Calculated properties

According to HSE12s, β-Sn has a DOS within ~0.2 eV of EF of 0.405 states/eV per atom and an average Fermi velocity of 14.66 10⁵ m/s. At the SG4 level, TaNbPd2 (space group P4/mmm) shows a cell volume per atom of 15.8 A^3/atom. According to DD-r2SCANH, rhombohedral RbB2NbO6 (space group R-3) (in the KB2NbO6 lattice) has a calculated VBM–CBM gap of 5.60 eV. At the MACE-MPA-0 (machine-learned potential) level, Rh2AlSi2 (space group P-3m1) shows a G_Hill of 61.31 GPa, a polycrystalline Young's modulus (Hill) of 165.6 GPa, an elastic stiffness coefficient c11 of 261.3 GPa, an elastic stiffness coefficient c12 of 113.4 GPa, an elastic stiffness coefficient c13 of 151.6 GPa and an elastic stiffness coefficient c33 of 329.0 GPa. At the DFT-PBEsol level, Pt2Ge (space group I4/mmm) (on the lattice of Pt2Si) shows a bulk resistivity × MFP, basal plane of 17.81 10⁻¹⁶ Ω m² and an out-of-plane (c-axis) ρλ product of 6.316 10⁻¹⁶ Ω m². According to DFT-r2SCAN, tetragonal Zn2AuLaGe (space group I4mm) has a DOS within ~0.2 eV of EF of 0.389 states/eV per atom, a ħω_p (directional average) of 4.693 eV, an ωp (basal plane) of 4.809 eV, an ωp ∥ c of 4.452 eV, a mean ρ0 × λ over crystal directions of 15.43 10⁻¹⁶ Ω m² and a bulk resistivity × MFP, basal plane of 14.21 10⁻¹⁶ Ω m². At the optPBE-vdW level, rhombohedral KHI2 (space group R-3m) shows a calculated VBM–CBM gap of 3.67 eV. At the LAK level, tetragonal W6TiTa (space group P4/mmm) shows a cell volume per atom of 16.4 A^3/atom. According to HISS, hexagonal BiIn2Ni3 (space group P-6m2) has a calculated VBM–CBM gap of 0.00 eV. According to rVV10, orthorhombic SnNaI3 (space group Cmc21) has a formation enthalpy of -1.13 eV atom⁻¹. At the DFT-r2SCAN level, AuInBi (space group P63mc) shows a lattice parameter a of 4.537 Å, a c-axis lattice parameter of 8.999 Å, a crystal density of 10.78 g/cm³ and a mean nearest-neighbor separation of 2.860 Å. According to DFT-HSE06, tetragonal HgCd2MgTe4 (space group P-42m) has a calculated VBM–CBM gap of 1.42 eV. According to DFT-PBEsol, trigonal AlIn2N2Sb (space group P3m1) (remark: without LO-TO splitting) has an ω_max(Γ) of 571 cm⁻¹. At the CAM-B3LYP level, MgCdZn2SeS3 (space group Cm) shows a G_Hill of 27.99 GPa, a polycrystalline Young's modulus (Hill) of 73.53 GPa, a maximum zone-centre phonon frequency ω_max of the modelled cell of 357.1 cm⁻¹, an enthalpy of mixing ΔH_mix from the I-42m end members MgCdZn2Se4 and MgCdZn2S4 of 4.894 meV per atom, a Voigt-Reuss-Hill Poisson ratio ν_VRH of 0.314 and a polycrystalline longitudinal elastic wave velocity vl of 5.053 km/s. At the DFT-r2SCAN level, rhombohedral Ga4HgP4Se (space group R3m) (under biaxial strain of -0.75% in the (0001) plane) shows a lowest zone-center optical phonon frequency (negative if imaginary) of 23.15 cm⁻¹. At the DFT-HSE06 level, trigonal BeSrSbH (space group P3m1) (ε_[0001] = -3%, uniaxial) shows a lowest zone-center optical phonon frequency (negative if imaginary) of 128.6 cm⁻¹. At the DFT-r2SCAN level, Ga5P2As3 (space group R3m) shows a formation enthalpy of -0.48 eV atom⁻¹. According to HISS, YCuMnGe2 (space group I-4m2) has a total magnetic moment per atom of 0.82 μB/atom. According to B3LYP+SOC, rhombohedral NbLaSr2O6 (space group R-3) (in the Ba2LaNbO6 lattice) has a calculated min. direct gap of 5.185 eV. According to PET-MAD-S 1.6 (machine-learned potential), L10 PdPt has a formation enthalpy of -0.05 eV atom⁻¹. At the optPBE-vdW level, triclinic Rb2AsPS4 (space group P1) (remark: doubtful) shows an orientationally averaged effective hole mass (harmonic average) of 3.482 m₀. According to PET-OMAD-S (machine-learned potential), chalcopyrite ZnGeSb2 (space group I-42d) (-3% biaxial strain in the (001) plane) (remark: without LO-TO splitting) has an ω_max(Γ) of 227 cm⁻¹. At the TPSS level, MoW2N3 (space group R32) shows a calculated VBM–CBM gap of 0.00 eV. At the DFT-PBEsol level, tetragonal Ru3MoSi2 (space group P4/mmm) shows a cell volume per atom of 12.9 A^3/atom. At the DFT-r2SCAN level, cubic SnCuAuZr (space group F-43m) shows a formation enthalpy of -0.20 eV atom⁻¹. At the DFT-PBEsol level, orthorhombic AlGa3N2P2 (space group Cmm2) shows a bulk modulus B0 of 120 GPa. In experiments on unstrained CdO (rocksalt, Fm-3m), the highest zone-centre phonon is 262 cm⁻¹ (infrared measurements). According to DFT-r2SCAN, CdO (space group Fm-3m) (+2.4% biaxial strain in the (001) plane) (remark: without LO-TO splitting) has an ω_max(Γ) of 329 cm⁻¹. As measured, unstrained SiS2 (bulk chain structure of edge-sharing tetrahedra, Ibam) has a highest zone-centre phonon of 630 cm⁻¹ (Raman). According to PET-MAD-S 1.6+D3(BJ) (machine-learned potential), orthorhombic SiS2 (ε_[100] = -3%, uniaxial) (remark: without LO-TO splitting) has an ω_max(Γ) of 627 cm⁻¹. According to DFT-HSE06, VAu5 (space group P2/m) (+1.5% biaxial strain in the (001) plane, other dimensions held) has a total magnetic moment per atom of 0.00 μB/atom. According to r2SCAN+SOC, KIrS2 (space group P-3m1) has an electron effective mass m* of 0.48 m₀. In experiments on Sb2Te3 (rhombohedral, R-3m), the formation enthalpy is -56.5 kJ/mol (298 K). According to r2SCAN+D3(BJ), orthorhombic Sb2Te3 (space group Pnma) has a formation enthalpy of -0.10 eV atom⁻¹. According to WC, rhombohedral CaSr7As4 (space group R3m) (in the Sr7CaP4 lattice) has a DOS within ~0.4 eV of EF of 0.491 states/eV per atom.